HSE06 predicts that SnGe₂C [R3m] (+2% biaxial strain in (0001), no Poisson relaxation) has a calculated energy band gap of 0.00 eV. HSE06 gives ordered AlAs₀.₂Sb₀.₈ [R3m] (P = 2 GPa) a calculated energy band gap of 1.15 eV. r²SCANh predicts that ZnIn₂TiO₆ [R3] ([0001] axis strained uniaxially by -1.5%) has a calculated energy band gap of 3.78 eV. r²SCANh gives Nb₂FePtSn₂ [I-42d] a calculated energy band gap of 1.19 eV. DD-RSH-CAM gives MgZn2O3 [I-4m2] (at 4 GPa) a calculated energy band gap of 4.81 eV. In experiments on MgZn2O3 (alloy, P63mc), the band gap is 3.99 eV (film, optical transmission). r2SCAN gives LuCuOS [Cmme] a calculated energy band gap of 1.19 eV. PBEsol gives In3S [R-3m] (on the lattice of In3Se) a calculated energy band gap of 0.00 eV. B1WC gives NbVO₅ [P4/nmm] (P = 3 GPa) a calculated energy band gap of 3.07 eV. HSE06 gives Hf3PtS3Se5 [P3m1] (+2% biaxial strain in the (0001) plane, other dimensions held) a calculated energy band gap of 0.99 eV. HSE12s predicts that TaN₂F₄ [P-1] has a calculated energy band gap of 0.00 eV. HSE06 gives In₄Ga₃AlSb₈ [P-4m2] a calculated energy band gap of 0.54 eV. HSE06 gives Ga4NPAs2 [Amm2] a calculated energy band gap of 0.00 eV. rVV10 gives PtSnSe₄ [C2/m] a calculated energy band gap of 0.00 eV. DD-PBE0 gives Cs₄Pt₂S₂TeSe [Cm] a calculated energy band gap of 2.29 eV. r²SCAN+SOC predicts that HfTi₃C₂N₂ [Pmmm] has a calculated energy band gap of 0.00 eV. optPBE-vdW gives Y₂GaSb₄ [P-4m2] a calculated energy band gap of 0.00 eV. HISS gives WO₃ [P2₁/c] a calculated energy band gap of 3.65 eV. Experiment gives WO3 (monoclinic) a band gap of 2.6 eV (approximate value). PBE0 predicts that stannite Cu2HgGeS4 [I-42m] has a calculated energy band gap of 1.77 eV. Measurements on Cu2HgGeS4 (high-temperature orthorhombic, Pmn21) find a band gap of 1.6 eV. HSE06 gives InAlTe2 [C2/m] a calculated energy band gap of 0.00 eV. LDA gives KSnFI₂ [P2₁/m] a calculated energy band gap of 2.41 eV. PBEsol gives AlGa₄N₃O₃ [Pmm2] a calculated energy band gap of 1.82 eV. DD-r²SCANH+SOC gives SrLaAuS3 [Cmcm] a calculated energy band gap of 2.84 eV. HLE17 predicts that AgC₂N₃ [Pnma] has a calculated energy band gap of 4.55 eV. HLE17 gives Sb2ScAlO6 [R3m] (+0.75% shear strain between [1-100] and [0001]) a calculated energy band gap of 3.95 eV. SCAN0 gives ScInGaN₃ [P3m1] (P = 6 GPa) a calculated energy band gap of 3.91 eV. HSE06 predicts that TiW2 [Fd-3m] has a calculated energy band gap of 0.00 eV. optB88-vdW gives TaRu [Pmmn] (at the lattice parameters of MoRu) a calculated energy band gap of 0.00 eV. GW (G0W0 from r²SCAN) predicts that In₂Al₃GaAs₄P₂ [Cm] (P = 4 GPa) has a calculated energy band gap of 1.41 eV. SCAN gives ZrGe₂ [Fddd] a calculated energy band gap of 0.00 eV. Measurements on ZrGe2 (oC12 (ZrSi2), Cmcm) find a band gap of 0 eV (a metal, no gap). GW (G0W0 from r²SCAN) gives CsCaBr₂Cl [Cmmm] a calculated energy band gap of 7.36 eV. PBEsol predicts that rock-salt CrN [Fm-3m] has a calculated energy band gap of 0.00 eV. HSE06 predicts that HfGa₃ [Fmmm] has a calculated energy band gap of 0.00 eV.